Computed values

Q: What does DFT (r2SCAN) give for tetragonal MnFe2Rh [I4/mmm] (remark: doubtful: it relaxed to a cell whose proportions differ from the given one's by over 8%; without LO-TO splitting)?
A: The highest zone-center phonon is 265 cm⁻¹.

Task: estimate the DFT-LDA result for trigonal ordered TiS0.5Se0.5Te [P3m1] (on the lattice of Hf2SSeTe2).
Answer: density of states within about 0.4 eV of the Fermi level 0.696 states/eV per atom

Task: estimate the DFT (r2SCAN) result for monoclinic Cs2NaInI4 [P2/m] (+2% biaxial strain in the (001) plane).
Answer: lowest optical phonon at the zone centre (negative if imaginary) 14.96 cm⁻¹, mean electronic relative permittivity 3.359 and long-wavelength refractive index (mean over directions) 1.833

Q: What does hybrid DFT (HSE06) give for Ca2PdAu [Fm-3m] (+0.5% biaxial strain in the (110) plane) (remark: without LO-TO splitting)?
A: The highest zone-center phonon is 209 cm⁻¹.

Q: What does rigid-ion Morse (force field) give for monoclinic ordered Mg0.6Zn0.4O [C2/m] (+0.75% biaxial strain in the (010) plane)?
A: The lowest optical phonon at the zone centre (negative if imaginary) is 144.8 cm⁻¹.

Task: estimate the DFT (PBEsol) result for tetragonal K2CdSiTe4 [I-42m] (+1.2% shear strain between [110] and [001]) (remark: doubtful).
Answer: mean electronic relative permittivity 7.354 and long-wavelength refractive index (mean over directions) 2.712

Task: estimate the PET-MAD-S 1.6 (machine-learned potential) result for orthorhombic AuSn [Fddd].
Answer: volume 22.7 Å³ per atom
When AuSn (P63/mmc) is measured, the volume is 22.35 Å³/atom (diffraction).

Task: estimate the hybrid DFT (HSE06) result for tetragonal Li2CdSiSe4 [I-42m].
Answer: calculated band gap 2.82 eV